Computed values

formula & symmetry & case & method & remark & result & measured \\
\hline
Y2ScInN4 & P4mm & (110) surface, 4.7 Å film & SCAN & - & ionization potential 3.5 eV & - \\
WZ indium monoarsenide & - & (11$\bar{2}$0) slab, 8.7 Å thick film & LDA & - & calculated band gap 1.0 eV & InAs (wurtzite, P63mc): band gap 0.48 eV (nanostructure, 10 K, polarized photocurrent spectroscopy) \\
FeNi & R$\bar{3}$m, #166 & neutral Fe vacancy, cell size N$_{atoms}$ = 32 & PBEsol & - & electronic density of states near the Fermi level (within about 0.4 eV) 1.128 states/eV per atom; spin polarization near E$_F$ -42.73 %; total magnetic moment per cell 47.98 Bohr magnetons; highest spin moment of any atom 2.493 Bohr magnetons & - \\
α-MgH2 & P42/mnm & (100) surface, 13.5 Å film & HSE06@PBE & - & calculated band gap 4.5 eV & - \\
TiNb2N3 & Cmcm & - & PBEsol & - & lowest zone-center optical phonon frequency (negative if imaginary) 177.4 1/cm & - \\
zirconium orthogermanate (ZrGeO$_4$) & I$\bar{4}$m2, #119 & (100) slab, 3.9 Å thick film & PBE & - & calculated minimum vertical band gap 3.330 eV & - \\
rock-salt strontium monoselenide & Fm$\bar{3}$m, #225 & (110) slab, 13.2 Å thick film & PBE0@PBE & - & ionization potential 5.2 eV & - \\
Al2AsP & P-4m2 & - & LAK & - & volume 22 Å3/atom & - \\
Cu$_2$InO$_4$Sc & P$\bar{3}$m1, #164 & N substituting for O (site 2 of 2), doped with 25% nitrogen & LDA (VWN) & doubtful: the moment doesn't fit the electron count, so bands are partly filled on this k-mesh & total magnetic moment per cell 0.742 Bohr magnetons; highest spin moment of any atom 0.270 Bohr magnetons & - \\
cubic Sn$_3$Y & - & Hf substituting for Y, doped with 25% hafnium & PBEsol & doubtful & electronic density of states near the Fermi level (within about 0.4 eV) 0.550 states/eV per atom & - \\
Li2SnN2 & P-3m1 & (11-20) surface, 9.8 Å film & HSE06 & - & calculated minimum vertical band gap 1.981 eV & - \\
FeB-type thorium monosilicide & - & Sc substituting for Th, sublattice concentration 1/16 & r²SCAN+SOC & - & electronic density of states near the Fermi level (within about 0.4 eV) 0.648 states/eV per atom & - \\